In the lab, unstrained Si (Fd-3m) shows a volume of 20.02 Å³/atom (300 K, diffraction).
Task: estimate the GFN1-xTB (tight binding) result for hexagonal diamond silicon (+0.8% [11-20] uniaxial strain).
Answer: volume per atom 22 A^3/atom

Q: What does DFT (PBE) give for C15 SrPt2?
A: The volume per atom is 20 A^3/atom.

Q: What does PBE+D3(BJ) give for hexagonal sodium antimonide (space group P6_3/mmc) (-2% (0001) biaxial strain)?
A: The electron effective mass m* is 0.08 m_0.

Q: What does DFT (PBE) give for the nickel yttrium sulfide Ni3Y2S2 (space group R-3m)?
A: The formation energy is -0.8 eV atom⁻¹.

Q: What does PET-OMAD-S (machine-learned potential) give for Pb2CdS2Se (space group P-3m1)?
A: The Voigt–Reuss–Hill shear modulus is 22.87 GPa, the modulus of elasticity (Hill average) is 60.79 GPa, the elastic constant C11 is 82.98 GPa, the elastic constant C12 is 45.97 GPa, the elastic constant C13 is 47.29 GPa and the elastic constant C33 is 87.03 GPa.

Q: What does LAK give for the Be-Zn-Cu compound BeZn2Cu3 (space group P-3m1) (remark: doubtful: it includes the strain energy of another functional's geometry)?
A: The formation energy is 0.0 eV atom⁻¹.

Q: What does r2SCAN meta-GGA give for the hafnium molybdenum nitride Hf3MoN4 (space group P-6m2)?
A: The bulk modulus B is 288 GPa.

In the lab, unstrained TiN (Fm-3m) shows a plasma energy of 7 eV.
Task: estimate the r2SCAN meta-GGA result for osbornite (titanium nitride) (-2% [111] uniaxial strain).
Answer: density of states within about 0.2 eV of the Fermi energy 0.405 states/eV per atom, mean Fermi velocity ⟨v_F⟩ 7.281 10⁵ m/s, ħω_p (directional average) 7.926 eV, ω_p (basal plane) 7.848 eV, c-axis unscreened plasma energy 8.081 eV and orientation-averaged ρλ product 5.979 10⁻¹⁶ Ω m²

Task: estimate the DFT (PBE) result for the Ru-Rh-Pt compound Ru2RhPt (space group P4mm).
Answer: volume per atom 14 A^3/atom

Q: What does DFT-LDA give for the hafnium zirconium niobium nitride HfZr2NbN4 (space group P-6m2)?
A: The calculated band gap is 0.0 eV.

Task: estimate the DFT (PBEsol) result for BeZnS2 (space group P3m1) (+1% uniaxial strain along [0001]).
Answer: calculated band gap 2.9 eV

Task: estimate the DFT (PBEsol) result for L12 scandium trialuminide.
Answer: volume per atom 17 A^3/atom

Q: What does r2SCAN meta-GGA give for ordered Mg0.5Cd0.5Ag (space group Fm-3m)?
A: The density of states within about 0.2 eV of the Fermi energy is 0.249 states/eV per atom and the mean Fermi velocity ⟨v_F⟩ is 14.38 10⁵ m/s.

Q: What does MACE-MPA-0 (machine-learned potential) give for the titanium tungsten carbide TiWC (space group P3m1)?
A: The Voigt–Reuss–Hill shear modulus is 110.9 GPa, the modulus of elasticity (Hill average) is 291.5 GPa, the elastic constant C11 is 450.1 GPa, the elastic constant C12 is 182.2 GPa, the elastic constant C13 is 152.3 GPa and the elastic constant C33 is 487.0 GPa.

Q: What does DFT (PBEsol) give for Lu (space group P63/mmc) (at 2 GPa) (remark: doubtful)?
A: The mean Fermi velocity ⟨v_F⟩ is 3.207 10⁵ m/s.

Q: What does PET-MAD-S 1.6 (machine-learned potential) give for the silver zinc phosphide AgZnP (space group F-43m)?
A: The minimum optical phonon frequency ω_min at the Γ point (imaginary modes negative) is 116.1 cm⁻¹.